- tetragonal WTa2Ge2 in P4/mbm: HSEsol calculated energy gap 0.00 eV
- SnCdZnSe3 in Imm2: M06-SX calculated direct gap Eg,dir 1.446 eV
- YCuS2 in R-3m: mBEEF (remark: doubtful: it includes the strain energy of another functional's geometry) heat of formation -1.55 eV per atom
- AlAsSiS in P3m1, -1% biaxial strain in the (0001) plane: RS-DDH calculated energy gap 2.03 eV
- monoclinic Bi6S4Se2Te3 in Cm: rev-vdW-DF2 volume 29.8 Å^3/atom
- cubic SnIr7 in Fm-3m: HSE03 volume 14.7 Å^3/atom
- trigonal ZrP2O6F2 in P-3m1: r2SCAN+D3(BJ) electron effective mass m* 1.12 m0
- trigonal Ta2MoSe3Te3 in P3m1: SCAN+rVV10 DOS near EF (about ±0.2 eV) 0.504 states/eV per atom
- MgCuGaTe3 in Cm: GGA-PBEsol electron effective mass m* 0.07 m0
- Nb2TaW6 in C2/m: GGA-PBEsol ΘD (elastic) 351.4 K
- tetragonal AuCuSr4Sb2 in P4/mmm: vdW-DF3-opt2 calculated direct gap Eg,dir 0.454 eV
- rock-salt PbTe in Fm-3m: GFN1-xTB (tight binding) volume 30.2 Å^3/atom [experimental value: volume = 33.60 Å³/atom (diffraction)]
- GaFe in Pm-3m: GGA-PBEsol Voigt-Reuss-Hill Poisson ratio ν_VRH 0.302, speed of sound (longitudinal, polycrystalline) 5.973 km/s, transverse acoustic velocity vT in polycrystalline form 3.181 km/s, ΘD (elastic) 467.0 K
- cubic Ni7W in Fm-3m: MEAM (force field) bulk modulus B 257 GPa
- Zn8S5Se2Te in P3m1: HSE lowest photon energy hν with α ≥ 10 μm⁻¹ 3.931 eV, reflectance at 589 nm 18.74 %, refractive index at 589 nm 2.526, extinction coefficient κ (λ = 589 nm) 0.009, refractive index at 193 nm 3.068, extinction coefficient κ (λ = 193 nm) 1.849
- LaNiRuSi2 in P4/nmm: PET-OMat-S (machine-learned potential) c44 67.87 GPa, Voigt-Reuss-Hill Poisson ratio ν_VRH 0.293, speed of sound (longitudinal, polycrystalline) 5.413 km/s, transverse acoustic velocity vT in polycrystalline form 2.927 km/s, ΘD (elastic) 378.4 K